[PBEsol] CO2 (carbon dioxide) [C2, no. 5]: shortest distance from C to its first shell of neighbours = 1.374 Å, longest distance from C to its first shell of neighbours = 1.413 Å
[PBEsol] InSb (indium antimonide) [P4/mmm, no. 123]: density of states within about 0.2 eV of the Fermi level = 0.523 states/eV per atom, mean Fermi velocity = 9.350 10⁵ m/s
[PBE] 1T-palladium ditelluride, -1% (0001) biaxial strain: lattice constant a = 4.048 Å, lattice constant c = 5.262 Å, density = 8.042 g/cm³, mean distance to the nearest neighbour = 2.721 Å, shortest distance from Pd to its first shell of neighbours = 2.721 Å, longest distance from Pd to its first shell of neighbours = 2.721 Å [lab value: unstrained PdTe2 (Cd(OH)2 type, P-3m1): a = 4.037, c = 5.126 Å (293 K, X-ray powder diffraction); unstrained PdTe2 (CdI2 type, P-3m1): density = 8.29 g/cm³ (polycrystal)]
[PBEsol] LiAgO2 [C2/m], at 10 GPa: lattice constant a = 5.471 Å, lattice constant b = 2.889 Å, lattice constant c = 5.699 Å, density = 6.320 g/cm³, mean distance to the nearest neighbour = 1.980 Å, mean distance from the Ag site to its 4 nearest neighbours = 1.990 Å
[PBE] MgHg3Zn2S6 (magnesium mercury zinc sulfide) [P3m1, no. 156], -2.25% [0001] uniaxial strain, lateral dimensions fixed: energy relative to the unstrained cell = 4.281 meV/atom, uniaxial stress, positive in tension = -2.355 GPa
[r²SCAN+rVV10] Pd4Ni2Si3 (palladium nickel silicide) [Amm2, no. 38]: calculated band gap = 0.00 eV
[SevenNet-l3i5 (machine-learned potential)] Be2ZnBr6 [C222]: energy of formation = -0.98 eV per atom
[r2SCAN] RbCoGe3O8 [C2, no. 5]: calculated gap between filled and empty bands at the mesh's k-points, which can be wider than the band gap (0 if under 0.1 eV) = 0.87 eV
[PET-OMat-S (machine-learned potential)] PbSnSeTe [R3m], -1.2% biaxial strain in the (0001) plane: energy relative to the unstrained cell = 1.609 meV/atom, mean in-plane stress, positive in tension = -0.634 GPa
[PBE] InAlSb2 (indium aluminum antimonide) [P-4m2, no. 115], under uniaxial strain of +1% in the [100] direction: energy relative to the unstrained cell = 0.530 meV/atom, uniaxial stress, positive in tension = 0.630 GPa
[PBEsol] CrCS [Pmn21, no. 31], under uniaxial strain of -1.5% in the [001] direction: longest distance from S to its first shell of neighbours = 1.711 Å, mean transverse strain = 0.594 %
[PBE] RbO4Cl [F-43m, no. 216], +2.4% biaxial strain parallel to (001), zero out-of-plane strain: mean electron mass = 0.60 electron masses
[PBE] Mg-Ce-Pt-Ag compound Mg4CePtAg2 [R-3m, no. 166], under uniaxial strain of -1.5% in the [11-20] direction: net moment = 0.14 μB per atom
[revPBE] Sr3MgPtO6 [R-3c]: mean electron mass = 2.92 electron masses
[PBE] Mn-Fe-Co-Ni compound MnFeCoNi [P4mm, no. 99], cell parameters taken from MnFePdNi: calculated band gap = 0.00 eV
[MACE-MPA-0 (machine-learned potential)] Sr2NbSnO6 [P4/m]: elastic constant C44 = 67.02 GPa, Poisson's ratio (Hill average) = 0.263, longitudinal speed of sound in a polycrystal = 6.122 km/s, transverse speed of sound in a polycrystal = 3.472 km/s, elastic Debye temperature = 479.6 K
[rev-vdW-DF2] Ga3AlB2N6 [Amm2]: mean electron mass = 0.34 electron masses
[PBEsol] TiS2 (titanium disulfide), ultrathin sheet, cell parameters taken from SnS2 (remark: without LO-TO splitting): top optical phonon = 307 cm⁻¹
[rSCAN] YSc4InN6 (yttrium scandium indium nitride) [P4mm, no. 99] (remark: doubtful: it includes the strain energy of another functional's geometry): energy of formation = -1.74 eV per atom
[GFN1-xTB (tight binding)] titanium dioxide-II, under uniaxial strain of +1% in the [001] direction (remark: doubtful): mean electron mass = 3.85 electron masses [lab value: unstrained TiO2 (anatase, I41/amd): electron mass = 1 m_e (approximate)]
[rev-vdW-DF2] black zinc diphosphide (remark: doubtful: it includes the strain energy of another functional's geometry): energy of formation = -0.24 eV per atom [lab value: ZnP2 (phase not stated): formation enthalpy = -24.3 kcal/mol (298 K)]
[HSE06] AlBN2 [P-6m2, no. 187]: calculated smallest direct gap = 3.672 eV
[PBEsol] Co3S4 (tricobalt tetrasulfide) [Fd-3m, no. 227], under uniaxial strain of -0.75% in the [001] direction: volume = 13.6 Å³ per atom [lab value: unstrained Co3S4 (Fd-3m): volume = 14.84 Å³/atom (diffraction)]
[SevenNet-l3i5 (machine-learned potential)] SiGeO4 [Cmmm]: energy of formation = -2.10 eV per atom
[PBE] Li2CuN (lithium copper nitride) [P3m1, no. 156], under uniaxial strain of +3% in the [11-20] direction: density of states within about 0.2 eV of the Fermi level = 0.081 states/eV per atom, energy relative to the unstrained cell = 2.809 meV/atom, uniaxial stress, positive in tension = 2.618 GPa
[LDA] Mo3ReS7Se [P3m1]: density of states within about 0.4 eV of the Fermi level = 0.273 states/eV per atom, spin polarisation near the Fermi level = 5.21 %, largest spin moment on one atom = 0.151 μB
[PBE] YScAl2N4 [Pmm2]: longest distance from Al to its first shell of neighbours = 2.303 Å
[CHGNet 0.3.0 (machine-learned potential)] BaSrCrO3 (barium strontium chromium oxide) [Imm2, no. 44] (remark: not the ground state; doubtful: it relaxed to a cell whose proportions differ from the given one's by over 8%; without LO-TO splitting): top optical phonon = 430 cm⁻¹
[r2SCAN] Au-Ag-Cu-In compound AuAg2Cu2In7 [P2, no. 3], -2% (001) biaxial strain: volume = 20.3 Å³ per atom
[MACE-MPA-0 (machine-learned potential)] HfZr3N4 [P-6m2]: energy of formation = -1.72 eV per atom
[PBE+U] K2Mn2F7 (potassium manganese fluoride) [Imma, no. 74]: volume = 15.8 Å³ per atom
[PBEsol] Mn5NiSnGe [Amm2]: density of states within about 0.2 eV of the Fermi level = 0.879 states/eV per atom, spin polarisation near the Fermi level = 9.71 %, largest spin moment on one atom = 1.964 μB